rMS-RPBEl run on C50H56F4N4S2 (P-1) (remark: doubtful: it includes the strain energy of another functional's geometry) finished: ΔH_f = -0.10 eV/atom
r2SCAN meta-GGA run on tetragonal ordered In0.75Ga0.25As (I4/mmm), biaxially strained by +1.6% in the (001) plane finished: unit-cell parameter a = 5.706 Å, c-axis lattice parameter = 11.12 Å, density ρ = 6.545 g/cm^3, average nearest-neighbor distance = 2.735 Å, minimum first-shell distance around Ga = 2.635 Å, first-shell Ga bond distance (max.) = 2.853 Å
DFT (PBEsol) run on PdIn4 (I41/a) finished: ΔH_f = -0.23 eV/atom
r2SCAN meta-GGA run on Sr3TaN3 (Cmcm) (remark: doubtful) finished: m_h* (harmonic average over directions) = 1.373 m_0
MACE-MPA-0 (machine-learned potential) run on orthorhombic MgCoPI (Pmm2) finished: min. optical phonon freq. at Γ (imag. as negative) = -41.14 cm-1
HSE06+D3(BJ) run on monoclinic C4H3Cl2NS (P21/c) finished: min. optical phonon freq. at Γ (imag. as negative) = 19.97 cm-1
DFT-LDA run on tetragonal V2CrTi (P4/mmm) finished: calculated energy gap = 0.00 eV
r2SCAN meta-GGA run on hexagonal Hf2ScN (P63/mmc), biaxially strained by +1.5% in the (10-10) plane finished: density of electronic states g(E) within roughly 0.2 eV on either side of the Fermi level = 0.872 states/eV per atom, E_strain = 6.341 meV atom⁻¹, mean in-plane stress (negative in compression) = 3.870 GPa
DFT-LDA run on monoclinic FePdSe4 (C2/m), two-up, one-down spin sequence finished: net spin moment = 0.06 Bohr magnetons per atom
DFT (PBEsol) run on tetragonal ZrNbGa (I4/mmm) finished: density of electronic states g(E) within roughly 0.2 eV on either side of the Fermi level = 0.808 states/eV per atom
PET-OMat-S+D3(BJ) (machine-learned potential) run on wurtzite HgTe finished: V/N = 35.2 Å³/atom [lab value: HgTe (F-43m): volume = 33.50 Å³/atom (diffraction)]
HSE06 hybrid DFT run on RbMnCl3 (P4/mbm), spins parallel finished: calculated energy gap = 3.65 eV
HSE06+D3 run on In4Ga2Se5S (P3m1), at 2 GPa finished: calculated energy gap = 1.28 eV
HSE06 hybrid DFT run on hexagonal LuGa2 (P6/mmm) finished: min. optical phonon freq. at Γ (imag. as negative) = 59.80 cm-1
HSE06 hybrid DFT run on Zr2GeC MAX phase (P63/mmc), biaxially strained by +2.25% in the (0001) plane finished: density of electronic states g(E) within roughly 0.2 eV on either side of the Fermi level = 0.309 states/eV per atom, E_strain = 15.00 meV atom⁻¹, mean in-plane stress (negative in compression) = 6.255 GPa
r2SCAN meta-GGA run on Be3ZnTe3S (Imm2), Cm order with 42% unlike pairs finished: m_e* = 0.29 m_0
DFT (PBEsol) run on tetragonal BaWO4 finished: V/N = 16.6 Å³/atom
r2SCAN meta-GGA run on monoclinic BaCaGeS4 (P21/m) finished: median optical transition energy = 6.751 eV
r2SCAN meta-GGA run on MgP2O6 (P-31m), on the lattice of MgAs2O6 finished: elastic tensor component C33 = 157.2 GPa, elastic tensor component C44 = 48.24 GPa, ν_H = 0.164, longitudinal sound speed in the polycrystalline material = 7.724 km/s, isotropic aggregate V_S = 4.896 km/s, Debye temperature derived from elastic moduli = 745.7 K
HSE06 hybrid DFT run on YWAs3 (P21/m) finished: calculated energy gap = 0.15 eV
HSE06 hybrid DFT run on hexagonal RbPbBi (P63mc) finished: V/N = 43.0 Å³/atom
DD-PBE0 run on C5H3I2N (Fmm2) finished: calculated direct band gap = 5.406 eV
LAK run on Ni2In-type MnFeGe (P63/mmc) finished: net spin moment = 2.05 Bohr magnetons per atom
r2SCAN-L run on cubic SrGeH6 (Fm-3m) finished: m_e* = 0.39 m_0